Calculated properties

vacancy-ordered double perovskite cesium palladium(IV) bromide was studied in r2SCAN+rVV10, where its highest zone-centre vibrational wavenumber excluding the longitudinal-optical (LO) shift equals 251 cm^-1, its ν (strongest Raman line) equals 187 cm^-1, its Raman efficiency of the most intense line above 50 cm⁻¹ equals 10041.0 10⁻⁹ per cm and steradian, its Raman efficiency summed over all non-longitudinal modes above 50 cm⁻¹ equals 17655.7 10⁻⁹ per cm and steradian and its contribution of the strongest Raman mode to the total peak area above 50 cm⁻¹ (without longitudinal optical modes) equals 57 %. In the lab, it shows a highest zone-centre phonon of 255 cm⁻¹ (powder, far-infrared ATR peak).

Within r2SCAN+rVV10, tetragonal strontium arsenide Sr2As (I4/mmm) is found to have a highest zone-centre vibrational wavenumber excluding the longitudinal-optical (LO) shift of 158 cm^-1, a frequency of the lowest-lying optical mode of 57 cm^-1 and a Sr vibrational wavenumber (in phase with its own images) of 101 cm^-1.

Within r2SCAN+rVV10, CsSr(N3)Cl2 (Pm) is found to have a highest zone-centre vibrational wavenumber excluding the longitudinal-optical (LO) shift of 2133 cm^-1, a frequency of the most intense Raman mode in the 120–400 cm⁻¹ range of 223 cm^-1, a Raman efficiency of the most intense line between 120 and 400 cm⁻¹ of 45.1 10⁻⁹ per cm and steradian, a differential Raman cross-section per unit volume summed over all non-LO lines between 120 and 400 cm⁻¹ of 90.9 10⁻⁹ per cm and steradian and a peak area of the strongest Raman mode in the 120–400 cm⁻¹ region normalized to the area of the entire spectrum of 11 %.

tetragonal calcium copper germanide CaCu2Ge2 (I4/mmm) was studied in r2SCAN, where its highest zone-centre vibrational wavenumber excluding the longitudinal-optical (LO) shift equals 230 cm^-1, its frequency of the lowest-lying optical mode equals 63 cm^-1 and its Ca vibrational wavenumber (in phase with its own images) equals 166 cm^-1.